{"compound": "diamond cubic Pb", "method": "r2SCAN+rVV10", "density of states within about 0.2 eV of the Fermi energy [states/eV per atom]": 0.242, "avg. Fermi velocity vF [10⁵ m/s]": 9.042, "Hill-averaged shear modulus GH [GPa]": 9.62, "Young's modulus (Voigt–Reuss–Hill average) [GPa]": 26.22, "elastic stiffness constant C11 [GPa]": 39.51, "elastic stiffness constant C12 [GPa]": 28.20, "observed": "Pb (fcc, Fm-3m): shear modulus = 5.59 GPa, Young's modulus = 16 GPa (298 K)"}
{"compound": "Ba₃HfZr₂O₉", "space_group": "Cmmm", "method": "DFT (PBE)", "V/N [A^3/atom]": 15}
{"compound": "Ba₃ZrSn₂O₉", "space_group": "P4/mmm", "method": "r2SCAN meta-GGA", "calculated energy band gap [eV]": 2.3}
{"compound": "monoclinic HfO2", "space_group": "P21/c", "system": "+3% uniaxial strain along [100]", "method": "HSE06@PBE", "calculated energy band gap [eV]": 5.7, "observed": "unstrained HfO2 (monoclinic, P21/c): band gap = 5.8 eV"}
{"compound": "LiMnPO₄", "space_group": "Pnma", "system": "(001)-plane biaxial strain: -1.2%", "method": "DFT (PBE)", "V/N [A^3/atom]": 11, "observed": "unstrained LiMnPO4 (Pnma): volume = 10.81 Å³/atom (diffraction)"}
{"compound": "RbLaSn₂O₆", "space_group": "P4/mmm", "method": "SevenNet-l3i5 (machine-learned potential)", "bulk elastic modulus [GPa]": 145}
{"compound": "B₄AlNP₄", "space_group": "R3m", "method": "PET-OMat-S (machine-learned potential)", "Hill-averaged shear modulus GH [GPa]": 135.5, "Young's modulus (Voigt–Reuss–Hill average) [GPa]": 314.5, "elastic stiffness constant C11 [GPa]": 358.0, "elastic stiffness constant C12 [GPa]": 57.70, "elastic stiffness constant C13 [GPa]": 44.99, "elastic stiffness constant C33 [GPa]": 379.7}
{"compound": "ZrAl", "space_group": "P4/mmm", "system": "-1.6% uniaxial strain along [001]", "method": "EAM (force field)", "V/N [A^3/atom]": 21}